orthorhombic B2NP (Pmn2_1) (at 12 GPa) was studied in r2SCAN (remark: without LO-TO splitting), where its highest zone-center phonon frequency equals 1043 cm-1.
Within HSE06, orthorhombic In3AlP3N (Pmm2) (remark: without LO-TO splitting) is found to have a highest zone-center phonon frequency of 500 cm-1.
tetragonal Sc2S (P4/nmm) (+1.5% biaxial (100) strain at constant perpendicular cell length) was studied in r2SCAN (remark: without LO-TO splitting), where its highest zone-center phonon frequency equals 335 cm-1.
Within PBEsol, hexagonal Hf3CuAl3Si2 (P-62m) (remark: without LO-TO splitting) is found to have a highest zone-center phonon frequency of 380 cm-1.
hcp Co (P63/mmc) (-2% uniaxial strain along [1-100]) was studied in r2SCAN (remark: doubtful: the result may have an error that comes from the set-up or the analysis; without LO-TO splitting), where its highest zone-center phonon frequency equals 144 cm-1.
Within PBEsol, monoclinic PtPdCd (C2/m) (constrained to the PtPdIn lattice) (remark: without LO-TO splitting) is found to have a highest zone-center phonon frequency of 187 cm-1.
trigonal CsScMnCl6 (P312) was studied in HSE06 (remark: without LO-TO splitting), where its highest zone-center phonon frequency equals 319 cm-1.
Within r2SCAN, monoclinic Sn5SSeTe3 (Cm) (remark: without LO-TO splitting) is found to have a highest zone-center phonon frequency of 208 cm-1.
rhombohedral SrB2SiO6 (R-3) (constrained to the CaB2SiO6 lattice) was studied in PBEsol (remark: without LO-TO splitting), where its highest zone-center phonon frequency equals 1309 cm-1.
Within r2SCAN, tetragonal CaRh2GaSi (I4mm) (remark: without LO-TO splitting) is found to have a highest zone-center phonon frequency of 372 cm-1.
w-BN (P63mc) (+1.12% shear strain between [1-100] and [11-20]) was studied in HISS (remark: without LO-TO splitting), where its highest zone-center phonon frequency equals 1188 cm-1. Measurements on unstrained BN (hexagonal, AA' stacking, P63/mmc) find a highest zone-centre phonon of 1366 cm⁻¹ (Raman spectroscopy).
LaCuSi (P63/mmc) was studied in PET-OMat-S (machine-learned potential) (remark: without LO-TO splitting), where its highest zone-center phonon frequency equals 278 cm-1.